{"compound": "Rh₅Ir₅Mn₂", "space_group": "Pmmm", "system": "1 + 1 superlattice", "method": "MACE-MPA-0 (machine-learned potential)", "average volume per atom [Å^3/atom]": 14.1}
{"compound": "LiEuTeF", "space_group": "P4/nmm", "method": "PBEsol", "average volume per atom [Å^3/atom]": 20.7}
{"compound": "PdCuSe4", "space_group": "P2/m", "method": "HSE06", "average volume per atom [Å^3/atom]": 22.0}
{"compound": "GaAlIn₂N₂As₂", "space_group": "Pm", "system": "1 + 1 superlattice", "method": "PET-MAD-S 1.6 (machine-learned potential)", "average volume per atom [Å^3/atom]": 18.9}
{"compound": "Al₂Si₂SbP", "space_group": "Pc", "system": "2 + 2 superlattice", "method": "PBEsol", "average volume per atom [Å^3/atom]": 23.0}
{"compound": "YInO3", "space_group": "P63/mmc", "method": "r2SCAN", "average volume per atom [Å^3/atom]": 14.2, "observed": "YInO3 (P63cm): volume 13.86 Å³/atom (diffraction)"}
{"compound": "AgYMgLi", "space_group": "Pmm2", "system": "2 + 2 superlattice", "method": "PET-OMAD-S (machine-learned potential)", "average volume per atom [Å^3/atom]": 20.9}
{"compound": "InTlTi₆N₂", "space_group": "P4/mmm", "system": "2 + 2 superlattice", "method": "PET-OMat-S (machine-learned potential)", "average volume per atom [Å^3/atom]": 14.9}
{"compound": "hexagonal close-packed Pd", "method": "N12", "average volume per atom [Å^3/atom]": 14.9, "observed": "Pd (Fm-3m): volume 14.71 Å³/atom (diffraction)"}
{"compound": "Fe₂Mn₂Sc₄Si₃Ge", "space_group": "Pm", "system": "2 + 2 superlattice", "method": "PBEsol", "average volume per atom [Å^3/atom]": 14.8}
{"compound": "ScSmAs₂", "space_group": "R3̄m", "method": "r2SCAN", "average volume per atom [Å^3/atom]": 23.8}
{"compound": "La₂SrBaN₂O₂", "space_group": "R3m", "system": "2 + 2 superlattice", "method": "PBEsol", "average volume per atom [Å^3/atom]": 18.5}
{"compound": "Zn₂Mg₂SSe₃", "space_group": "Cm", "method": "r2SCAN", "average volume per atom [Å^3/atom]": 23.6}
{"compound": "YLiMg₂", "space_group": "P4/mmm", "system": "2 + 2 superlattice", "method": "MACE-MPA-0 (machine-learned potential)", "average volume per atom [Å^3/atom]": 24.3}
{"compound": "CeSnO4", "space_group": "R-3m", "system": "1 + 1 superlattice", "method": "PBEsol", "average volume per atom [Å^3/atom]": 12.1}
{"compound": "L10 FeNi", "space_group": "P4/mmm", "method": "HISS", "average volume per atom [Å^3/atom]": 11.6, "observed": "volume 11.49 Å³/atom (diffraction)"}
{"compound": "CoRuMo", "space_group": "P6₃/mmc", "method": "LDA", "average volume per atom [Å^3/atom]": 12.5}
{"compound": "GaAlIn₂Zr₂Ta₂", "space_group": "P4mm", "system": "1 + 1 superlattice", "method": "r2SCAN", "average volume per atom [Å^3/atom]": 19.0}
{"compound": "MgCdTeSe", "space_group": "P4mm", "system": "4 + 4 superlattice", "method": "PBEsol", "average volume per atom [Å^3/atom]": 24.1}
{"compound": "Sr2Ag2Bi2Se3S3", "space_group": "Pm", "system": "1 + 1 superlattice", "method": "HSE06", "average volume per atom [Å^3/atom]": 26.3}
{"compound": "Pt₃TaMg₂", "space_group": "P4/mmm", "method": "HSE06", "average volume per atom [Å^3/atom]": 15.7}
{"compound": "Pt₄Fe₂WMo", "space_group": "P4/mmm", "system": "2 + 2 superlattice", "method": "r2SCAN", "average volume per atom [Å^3/atom]": 14.6}
{"compound": "BaSrIn2Sn2H2", "space_group": "Pm", "system": "1 + 1 superlattice", "method": "PBEsol", "average volume per atom [Å^3/atom]": 24.6}
{"compound": "RbAuC2", "space_group": "P4/mmm", "method": "AM05", "average volume per atom [Å^3/atom]": 27.0}
{"compound": "Nb2Ir3Ru3", "space_group": "P-6m2", "system": "1 + 1 superlattice", "method": "PBEsol", "average volume per atom [Å^3/atom]": 14.4}
{"compound": "ZrHfCN", "space_group": "P6̄m2", "system": "2 + 2 superlattice", "method": "PET-OMat-S (machine-learned potential)", "average volume per atom [Å^3/atom]": 12.4}
{"compound": "SnY₂Ge", "space_group": "C2/m", "system": "4 + 4 superlattice", "method": "HSE06", "average volume per atom [Å^3/atom]": 25.0}
{"compound": "CdTe", "space_group": "P6₃/mmc", "method": "r2SCAN", "average volume per atom [Å^3/atom]": 28.5, "observed": "CdTe (F-43m): volume 34.01 Å³/atom (diffraction)"}
{"compound": "MoAsP", "space_group": "Pca2₁", "system": "2 + 2 superlattice", "method": "r2SCAN", "average volume per atom [Å^3/atom]": 15.9}
{"compound": "In₂ZnGeP₄", "space_group": "I4̄2m", "method": "r2SCAN", "average volume per atom [Å^3/atom]": 22.7}
{"compound": "Cu₄ScGd", "space_group": "Pmma", "system": "1 + 1 superlattice", "method": "PET-OMat-S (machine-learned potential)", "average volume per atom [Å^3/atom]": 16.9}
{"compound": "Ga₂ZnMgTi₂", "space_group": "P6̄m2", "system": "1 + 1 superlattice", "method": "HSE06", "average volume per atom [Å^3/atom]": 16.1}